According to r2SCAN, cubic Li-Pd-Al compound LiPd$_2$Al in #225 has a formation energy per atom of -0.8 eV atom⁻¹.
According to r2SCAN, hexagonal Hf-Zr compound HfZr in #187 has an average volume per atom of 23 Å³/atom.
According to r2SCANh, monoclinic Ag$_8$FeS$_8$Sb$_7$ in #8 has a net magnetic moment μ of 0.1 μB/atom.
According to r2SCAN, bismutocolumbite (bismuth orthoniobate) has a formation energy per atom of -2.3 eV atom⁻¹.
According to r2SCAN, rutile titania in #136 has a net magnetic moment μ of 0.0 μB/atom.
At the the study of a defect (r2SCAN+rVV10, against HSE06's band edges) level, the point defect $\mathrm{H_{i}}$ in tetragonal indium gallium antimonide In$_3$GaSb$_4$ in #121 shows an E$_f$(defect) at E$_F$ = (E$_V$ + E$_C$)/2 for the most favorable chemical potentials of 1.78 eV.
At the r2SCAN level, monoclinic GeLiO$_5$Ta in #14 (remark: with most of the surface rearranged) shows a Wulff-shape surface energy Σγ_hkl A$_{hkl}$/ΣA_hkl of 1.19 J m-2, an area fraction of the dominant facet family in the Wulff shape of 27 %, an equilibrium morphology flatness of 1.16, an elongation ratio of the Wulff shape of 1, a sphericity of the equilibrium crystal shape of 0.94 and an energy of formation for a particle 5 nanometres in size of -2.399 eV atom⁻¹.
Experiment gives Sr3Ga3TaSi2O14 (P321) a volume of 13.15 Å³/atom (diffraction). According to HSE06, langasite-type strontium tantalum gallium silicate has an average volume per atom of 13 Å³/atom.